Calculated properties

Within HSE06, TaO(AsO4) (space group #62) is found to have a theoretical band gap of 4.78 eV.

Ruddlesden-Popper Sr2TiO4 was studied in HSE06 with spin-orbit coupling, spins along c, where its signed inversion gap at the HSE06 level (positive if normal, negative if inverted) equals 3.66 eV and its energy gap Eg from HSE06 with spin-orbit interaction equals 3.50 eV.

Ca2Mn3O8 (space group #12) was studied in Boltzmann equation in r2SCAN+U (remark: without scattering by spins), where its κL,max/κL,min at 300 K from the r²SCAN+U phonon BTE equals 1.70, its lowest directional κL at 300 K (r2SCAN+U, phonon BTE) equals 12.48 W m⁻¹ K⁻¹, its r2SCAN+U BTE lattice thermal conductivity κ_lat at 300 K, averaged over x, y and z equals 17.46 W m⁻¹ K⁻¹ and its r2SCAN+U direction-averaged lattice thermal conductivity κL for 20 nm grains at 300 K equals 5.6 W m⁻¹ K⁻¹.

Within phonons alone in r2SCAN, at 300 K, Hf4ZrC4 (space group #12) is found to have an electron λ_mfp (300 K, r2SCAN) of 11.6 nm.

Within Meep, on r2SCAN+rVV10 with the gap of HSE06, Ba5Bi3O (space group #140) is found to have a wire-grid polarizer extinction ratio at 248 nm of 22.3 dB and a WGP transmittance at 248 nm of 43 %.

Within r2SCAN, NdMn2Si2 (space group #139) (remark: 4f moments left out) is found to have a total magnetic moment per atom of 0.00 Bohr magnetons per atom. In experiments on it, the saturation moment per atom is 1.03 μB (ThCr2Si2 type, powder, 4.2 K, at 20 kOe, Faraday method).

Within r2SCAN, HoBi(AsO4)2(100) (space group #119) is found to have a surface energy γ of 0.56 J/m2.

Within HSE06, CaSc2O4 (space group #62) is found to have a phonon thermal conductivity κph at 300 K in the best heat-conducting direction, calculated with HSE06 of 11.07 W m⁻¹ K⁻¹.

Ca4Pd3 (space group #15) (without spin polarization) was studied in r2SCAN, where its E_form equals -0.63 eV per atom.

Fe6Ge2B(10-10) (space group #189) was studied in r2SCAN, where its electron work function equals 4.63 eV.

Within r2SCAN, Ba3Sn2 (space group #127) is found to have a V/N of 43.2 Å^3/atom.

Within r2SCAN, LiLaSe2 (space group #166) is found to have a G of 19 GPa and an elastic modulus of 48 GPa.

TaRuSb (space group #216) was studied in r2SCAN with the gap of HSE06, with independent particles, where its film extinction coefficient at 365 nm equals 2.78 and its n (film, λ = 365 nm) equals 4.31.

Within r2SCAN, MgZrO3 (space group #148) is found to have a bulk elastic modulus of 156 GPa.

Mg2GeSiN4 (space group #31) was studied in r2SCAN+rVV10, where its theoretical Kane energy parameter of the lowest vertical band-to-band transition equals 0.00 eV.

Within r2SCAN, Y4Ga2O(110) (space group #64) is found to have an electron work function of 3.80 eV.

ScAlCO (space group R-3m) was studied in r2SCAN, where its E_form equals -1.92 eV per atom.

Cs3Au3P2 (space group #166) was studied in r2SCAN+rVV10, where its bulk elastic modulus equals 25 GPa.

InSiTe3 (space group R-3) (temperature: 300) was studied in r2SCAN+rVV10, where its lattice thermal conductivity along the most conductive direction at 300 K (BTE, r2SCAN) equals 2.37 W m⁻¹ K⁻¹, its direction-averaged phonon thermal conductivity of the isotopically pure crystal at 300 K from the Boltzmann transport equation with r2SCAN equals 1.87 W m⁻¹ K⁻¹, its relative weight of four-phonon processes in the scattering of heat-conducting phonons at 300 K (r2SCAN Boltzmann transport) equals 6.2 %, its Λ50 at 300 K (phonon BTE, r2SCAN) equals 39.3 nm, its r2SCAN phonon thermal conductivity in the a direction at 300 K from Boltzmann transport theory equals 2.37 W m⁻¹ K⁻¹ and its lattice thermal conductivity along the b axis at 300 K (BTE, r2SCAN) equals 2.37 W m⁻¹ K⁻¹. Measurements on InSiTe3 (P-3) find a thermal conductivity of 0.75 W/(m K) (polycrystal, 95% dense, 295 K, laser flash).

Within r2SCAN+U, Li5VSi2O8 (space group P21) is found to have an E_form of -2.66 eV per atom.

Within r2SCAN, Fe3B4 (space group #71) is found to have a bulk elastic modulus of 265 GPa.

Sc4C3 (space group I-43d) was studied in r2SCAN+rVV10, where its theoretical density equals 3.87 g cm⁻³, its ΔE vs. competing phases equals -57 meV atom⁻¹ and its E_coh per atom equals 6.38 eV per atom.

Within HSEsol, FeF2 (space group #136) is found to have a V/N of 11.8 Å^3/atom. Experimentally, FeF2 (P42/mnm) has a volume of 12.17 Å³/atom (diffraction).

Y3Si5ON9 (space group #57) was studied in r2SCAN, where its theoretical band gap equals 2.98 eV. As measured, it has a band gap of 4.0 eV (powder).